{"compound": "Pb2SnTiO6", "space_group": "Pmm2", "method": "HSE06", "calculated band gap E_g [eV]": 3.1}
{"compound": "ordered W0.5Mo0.5Se2", "space_group": "P-6m2", "system": "+1.5% biaxial strain parallel to (0001)", "method": "PBE+D3(BJ)", "calculated band gap E_g [eV]": 0.7, "observed": "W0.5Mo0.5Se2 (monolayer, P63/mmc): optical gap = 1.57 eV (monolayer, 300 K, photoluminescence)"}
{"compound": "barium rhodium boride BaRh2B2", "space_group": "I4/mmm", "method": "PBE", "near-Fermi-level density of states (DOS, window half-width ≈ 0.2 eV) [states/eV per atom]": 0.250, "intraband plasma frequency ω_p (isotropic average) [eV]": 2.930, "in-plane Drude plasma frequency [eV]": 3.206, "ħω_p,c [eV]": 2.282, "(ρλ)_avg over directions [10⁻¹⁶ Ω m²]": 30.63, "ρ_0λ within the basal plane [10⁻¹⁶ Ω m²]": 26.07}
{"compound": "Co3NiGeSi3", "space_group": "Pm", "method": "PBEsol", "near-Fermi-level density of states (DOS, window half-width ≈ 0.2 eV) [states/eV per atom]": 0.440}
{"compound": "Li2PbSiO4", "space_group": "Pmmm", "method": "PBE+D3(BJ)", "calculated band gap E_g [eV]": 0.0}
{"compound": "cubic perovskite CaMoO3", "space_group": "Pm-3m", "system": "at 3 GPa", "method": "PBE", "V/N [Å^3/atom]": 12, "observed": "CaMoO3 (Pnma) at ambient pressure: volume = 11.84 Å³/atom (diffraction)"}
{"compound": "barium strontium zirconium oxide BaSrZr2O6", "space_group": "P4/mmm", "system": "under +6.75% shear between [100] and [001]", "method": "GW (G0W0@PBE)", "calculated minimum direct energy gap [eV]": 4.607}
{"compound": "CsO3Cl", "space_group": "R3m", "method": "HSE06", "calculated minimum direct energy gap [eV]": 7.094}
{"compound": "MgZnO2", "space_group": "Cm", "method": "PBEsol", "V/N [Å^3/atom]": 12}
{"compound": "monoclinic soda ash", "method": "PBEsol", "remark": "without LO-TO splitting", "maximum zone-center phonon frequency (no LO-TO splitting) [cm⁻¹]": 1439, "observed": "Na2CO3 (C2/m): highest zone-centre phonon = 1425 cm⁻¹ (film, 80 K, infrared absorption)"}
{"compound": "Sn3SiC2", "space_group": "P3m1", "system": "at 4 GPa", "method": "LDA", "near-Fermi-level density of states (DOS, window half-width ≈ 0.2 eV) [states/eV per atom]": 0.295}
{"compound": "PtAu2 intermetallic", "space_group": "Cmcm", "method": "PBE", "E_form [eV atom⁻¹]": 0.0}
{"compound": "manganese lead germanide Mn6PbGe", "space_group": "P-6m2", "method": "PBEsol", "calculated density [g/cm^3]": 9.864, "avg. NN distance r_NN [Å]": 2.497, "a [Å]": 5.309, "length of lattice vector c [Å]": 4.203, "mean distance between the manganese site and the 12 closest atoms [Å]": 2.619}
{"compound": "Zr2CS2", "space_group": "I4/mmm", "system": "on the lattice of Ti2CS2", "method": "HSE06", "calculated band gap E_g [eV]": 0.0}
{"compound": "mercury zinc tin phosphide HgZn2Sn3P6", "space_group": "P-4m2", "system": "+3% biaxial strain parallel to (001)", "method": "PBEsol+D3", "calculated band gap E_g [eV]": 0.0}
{"compound": "sodium manganese dioxide", "space_group": "P-1", "system": "uniaxial strain ε = +0.5% along [001]", "method": "PBE", "total magnetic moment per atom [μB per atom]": 0.0}